1. rhombohedral Rh2Si3Te3 (R-3, #148): HSEsol (remark: without LO-TO splitting) highest zone-center phonon 431 cm-1
2. Rh2O3(II)-type indium oxide: r²SCANh (remark: without LO-TO splitting) highest zone-center phonon 632 cm-1 [lab value: In2O3 (cubic bixbyite, Ia-3): highest zone-centre phonon 636.2 cm⁻¹ (single crystal, 10 K, Raman spectroscopy)]
3. orthorhombic NaMg2AlSe4 (Pmn2_1, #31): DFT-r2SCAN (remark: without LO-TO splitting) highest zone-center phonon 378 cm-1
4. GaVO4 (P3121): DFT-r2SCAN (remark: without LO-TO splitting) highest zone-center phonon 996 cm-1
5. monoclinic K2Hf3O6(O2) (P2_1/m, #11): r²SCAN0 (remark: without LO-TO splitting) highest zone-center phonon 985 cm-1
6. triclinic Mg2CdZnSi3As6S (P1, #1): r²SCANh (remark: without LO-TO splitting) highest zone-center phonon 412 cm-1
7. tetragonal AlBN2 (I-42d, #122): DFT-r2SCAN (remark: without LO-TO splitting) highest zone-center phonon 896 cm-1
8. Sc2TiO5 (Cmcm): DFT-r2SCAN (remark: without LO-TO splitting) highest zone-center phonon 782 cm-1
9. rhombohedral CsRb3Ba4Fe2Nb6O24 (R3m, #160): PBEsol+U (remark: without LO-TO splitting) highest zone-center phonon 810 cm-1
10. cubic strontium hafnate: r²SCANh (remark: without LO-TO splitting) highest zone-center phonon 596 cm-1
11. orthorhombic lanthanum(III) tungstate (Pbcn, #60): r²SCAN0 (remark: without LO-TO splitting) highest zone-center phonon 1042 cm-1 [lab value: La2W3O12 (alpha, modulated scheelite-type, C2/c): highest zone-centre phonon 950 cm⁻¹ (powder, 300 K, Raman scattering)]
12. trigonal LaTiTaO6 (P312, #149): DFT-r2SCAN (remark: without LO-TO splitting) highest zone-center phonon 757 cm-1
13. tetragonal Cs2Tl8Al10HfGe9O40 (P-4, #81): DFT-HSE06 (remark: without LO-TO splitting) highest zone-center phonon 968 cm-1
14. rhombohedral BaSr2V2O8 (R-3m, #166): r²SCAN+rVV10 (remark: without LO-TO splitting) highest zone-center phonon 884 cm-1
15. monoclinic CuNbMoO6 (Cm, #8): DFT-r2SCAN (remark: without LO-TO splitting) highest zone-center phonon 877 cm-1
16. ilmenite-type zinc metasilicate: DFT-r2SCAN (remark: without LO-TO splitting) highest zone-center phonon 794 cm-1